First-principles data

When tetragonal Rb2AuTl (I4/mmm, #139) is calculated with DFT-r2SCAN, the volume is 39 Å³/atom.
We ran DFT-r2SCAN on antiperovskite Mn3PdN (Pm-3m) and found that its energy of formation is -0.5 eV/atom.
We ran DFT-PBEsol on hexagonal SrPd9As2P3 (P6_3/mmc, #194) (compare: mixture) and found that its volume in PBEsol is 17.13 Å³ per atom and its formation energy in PBEsol is -0.597 eV per atom.
We ran r2SCAN+D4 on Hg2ICl (I4mm) and found that its density is 7.24 g/cm³ and its energy above competing phases is 12 meV/atom.
We ran DFT-r2SCAN on Li2GeS2 (P21/m) and found that its net moment is 0.0 μB/atom.
When orthorhombic Ca2Cu (Pnma, #62) is calculated with DFT-r2SCAN, the net moment is 0.0 μB/atom.
When LiMgHgCd (F-43m) is calculated with DFT-r2SCAN, the volume is 19 Å³/atom.
When rhombohedral bismuth triiodide is calculated with r2SCAN+rVV10 (remark: without LO-TO splitting), the top optical phonon is 139 cm-1.
When tetragonal lithium sulfate (P4_2/mbc, #135) is calculated with a learned potential, on a structure that the potential relaxed and DFT didn't, the volume by a learned potential, on a structure that it relaxed and DFT didn't is 11.78 Å³ per atom, the formation energy by a learned potential, on a structure that it relaxed and DFT didn't is -2.124 eV per atom and the energy above rivals by a learned potential, on a structure that it relaxed and DFT didn't is 44 meV per atom. In the lab, Li2SO4 (P21/c) shows a volume of 11.70 Å³/atom (diffraction) and a formation enthalpy of -1434.4 kJ/mol (298 K).
We ran DFT-HSE06 on zinc-blende copper(I) chloride and found that its calculated least direct gap is 2.35 eV, its density is 4.07 g/cm³ and its energy above competing phases is -87 meV/atom. Experimentally, CuCl (F-43m) has a band gap of 3.4 eV (zincblende) and a density of 4.136 g/cm³ (nantokite, synthetic).
We ran DFT-r2SCAN on tetragonal LaYSc (I4mm, #107) and found that its volume is 32 Å³/atom.
When Na2HfF6 (P42/mnm) is calculated with DFT-r2SCAN, the volume is 14 Å³/atom.
We ran DFT-r2SCAN on trigonal zirconium tungstate (P-3m1, #164) and found that its net moment is 0.0 μB/atom.
We ran phonons alone in r2SCAN, at 300 K on AuCu3-type LaPd3 and found that its mean free path of electrons at 300 K in r2SCAN is 25.2 nm.
When vacancy-ordered double perovskite Rb2HfBr6 is calculated with r2SCAN+rVV10, the net moment is 0.0 μB/atom.
When orthorhombic V2B3 (Cmcm, #63) (compare: mixture) is calculated with DFT-PBEsol, the volume in PBEsol is 8.13 Å³ per atom and the formation energy in PBEsol is -0.858 eV per atom. In the lab, V2B3 (Cmcm) shows a volume of 8.41 Å³/atom (diffraction) and a formation enthalpy of -345.18 kJ/mol, or -0.71551 eV/atom (298 K).
When trigonal YAl2Ge2 (P-3m1, #164) is calculated with DFT-PBE, the net moment is 0.0 μB/atom.
We ran r2SCAN+rVV10 on cubic Tl3NbTe4 (I-43m, #217) and found that its volume is 35 Å³/atom.
We ran DFT-PBEsol on cubic LiCaF3 (Pm-3m, #221) and found that its net moment is 0.0 μB/atom.
When tetragonal Li4RhH4 (I4/m, #87) is calculated with r2SCAN+rVV10, the width of the clear window above the lowest plasmon is 0.00 eV, the width of the hyperbolic range of photon energy is 0.69 eV, the chroma C* is 11, the lightness L* is 58, the redness a* is -3 and the yellowness b* is 11.
When monoclinic sodium hexathiohypodiphosphate (C2/m, #12) is calculated with DFT-HSE06, the calculated band gap is 3.9 eV.
We ran DFT-r2SCAN on monoclinic silver plumbite (C2/c, #15) and found that its density is 8.53 g/cm³, its energy above competing phases is -15 meV/atom and its cohesive energy is 3.47 eV/atom.
When tetradymite-type Sb2Te2Se is calculated with DFT-HSE06, the calculated band gap is 0.4 eV. In experiments on it, the band gap is 0.34 eV (296 K, optical transmission).
We ran DFT-PBEsol on tetragonal Nb2Cu2SiP (P4mm, #99) and found that its energy of formation is -0.6 eV/atom.
We ran r2SCAN, from the optical spectrum on cubic PtZnGa (F-43m, #216) and found that its plasma energy of the free electrons is 8.25 eV.
When α-lithium oxide is calculated with DFT-PBEsol, the energy of formation is -1.9 eV/atom. Experiment gives it a formation enthalpy of -143.1 kcal/mol (298.15 K).
We ran DFT-r2SCAN on defect chalcopyrite cadmium indium telluride and found that its density is 5.56 g/cm³, its energy above competing phases is -18 meV/atom and its cohesive energy is 2.65 eV/atom. Experimentally, it has a density of 5.9 g/cm³ (defect chalcopyrite).
We ran DFT-r2SCAN on trigonal Zr3TcOs2 (P-3m1, #164) and found that its net moment is 0.0 μB/atom.
We ran r2SCAN+rVV10 on diyttrium carbide electride and found that its volume is 23 Å³/atom. Experimentally, Y2C (R-3m) has a volume of 22.71 Å³/atom (diffraction).
When trigonal KY2PS2 (P-3m1, #164) is calculated with DFT-r2SCAN, the density is 3.46 g/cm³, the energy above competing phases is 6 meV/atom and the cohesive energy is 5.14 eV/atom.
When hexagonal SrPd5 (P6/mmm, #191) is calculated with DFT-PBEsol, the energy of formation is -0.3 eV/atom.
When perovskite LiNiH3 is calculated with phonons alone in r2SCAN, at 300 K, the mean free path of electrons at 300 K in r2SCAN is 32.4 nm.